Calculated properties

BeNaSb in P6₃/mmc by HSE06 hybrid DFT → computed band gap 1.48 eV
TlSe-type InSe₂Tl by G0W0 with spin-orbit coupling → computed band gap 1.45 eV [measured: band gap = 1.21 eV (single crystal, indirect)]
Mg₂SSe₂Zn in Cmc2₁ by HSE06 hybrid DFT → computed band gap 3.54 eV
Mg₂N₃V in Cmc2₁ by DD-r2SCANH → computed band gap 3.45 eV
As₂Be₂Ca in P3̄m1, start: r²SCAN by GW (G0W0 from r2SCAN) → computed band gap 1.72 eV
AgCuAl2Te4 in I-4 by r2SCAN meta-GGA → computed band gap 1.56 eV
LiN3 in C2/m by DD-r2SCANH → computed band gap 6.84 eV
Ruddlesden–Popper Ba₃O₇Sn₂ by HSE06 hybrid DFT → computed band gap 3.54 eV
K2NiF4-type Ba₂O₄Sn by HSE06 hybrid DFT → computed band gap 4.37 eV
GeOSr₃ in Pnma by r2SCAN meta-GGA → computed band gap 0.61 eV
Ca₄OS₃ in Pmn2₁ by HSE06 hybrid DFT → computed band gap 3.90 eV
AsBe₂P₃Pb₂ in C2 by G0W0 with spin-orbit coupling → computed band gap 0.61 eV
scheelite-type GeHfO₄ by HSE06 hybrid DFT → computed band gap 6.21 eV
chalcopyrite MgSiAs2 in I-42d by HSE06 hybrid DFT → computed band gap 1.78 eV [measured: band gap = 1.83 eV]
Mg₂N₃Ta in Cmc2₁ by HSE06 hybrid DFT → computed band gap 4.17 eV
Al₆La₄O₁₅ in C2/c by r2SCAN meta-GGA → computed band gap 5.09 eV
O₆Se₂Sn in P2₁/c by HSE06 hybrid DFT → computed band gap 5.06 eV
Hf₂Sn in P6₃/mmc by r2SCAN meta-GGA → computed band gap 0.00 eV
CMgN₂ in R3̄m by r2SCAN meta-GGA → computed band gap 4.29 eV
Ga₂OY₄ in I4/mmm by r2SCAN meta-GGA → computed band gap 0.00 eV
hexagonal SeZn by HSE06 hybrid DFT → computed band gap 2.46 eV [measured: band gap = 2.8 eV (wurtzite)]
TaTc in Pm-3m by r2SCAN meta-GGA → computed band gap 0.00 eV
tetragonal Ge₂O₇Y₂ by HSE06 hybrid DFT → computed band gap 5.83 eV
In₅Se₈Tl₃ in P422 by HSE06 hybrid DFT → computed band gap 0.98 eV
GaGeO3 in P-31m by HSE06 hybrid DFT → computed band gap 3.93 eV
defect chalcopyrite Ga₂Te₄Zn by HSE06 hybrid DFT → computed band gap 1.80 eV [measured: band gap = 1.35 eV (defect chalcopyrite, 298 K)]
wolframite-type O₄ScTa by an optimally tuned hybrid with spin-orbit coupling → computed band gap 6.41 eV
TaNbAl6 in P4/mmm by r2SCAN meta-GGA → computed band gap 0.00 eV
AuLa₄Rh₂ in I4̄2d by r2SCAN meta-GGA → computed band gap 0.00 eV
Nb4O5 in Cmmm by r2SCAN meta-GGA → computed band gap 0.00 eV
wurtzite-derived N₃PZn₂ by HSE06 hybrid DFT → computed band gap 4.17 eV [measured: band gap = 3.7 eV (powder, diffuse reflectance)]
OSc₂ in Fd3̄m by r2SCAN meta-GGA → computed band gap 0.00 eV